DFT results

compound & space group & case & experiment & functional & remark & result \\
\hline
ZrSiC2 & P3m1 & - & - & DFT (PBE) & doubtful & conduction-band effective mass 0.25 m₀ \\
TiCu2In & Fm-3m & cell parameters taken from TiCu2Al & - & DFT (LDA) & - & DOS within ~0.2 eV of EF 0.414 states/eV per atom; average electron speed at the Fermi level 4.997 10⁵ m/s; Hill-averaged shear modulus GH 76.85 GPa; modulus of elasticity (Hill average) 207.6 GPa; elastic stiffness constant C11 274.9 GPa; elastic stiffness constant C12 209.8 GPa \\
wurtzite InP & P63mc & - & InP (P63mc): band gap = 1.42 eV (nanostructure, 300 K, photoluminescence) & GW (G0W0 from PBE) & - & calculated band gap 1.2 eV \\
KO & P63/mmc & - & - & DFT (PBE) & - & calculated minimum direct band gap 2.049 eV \\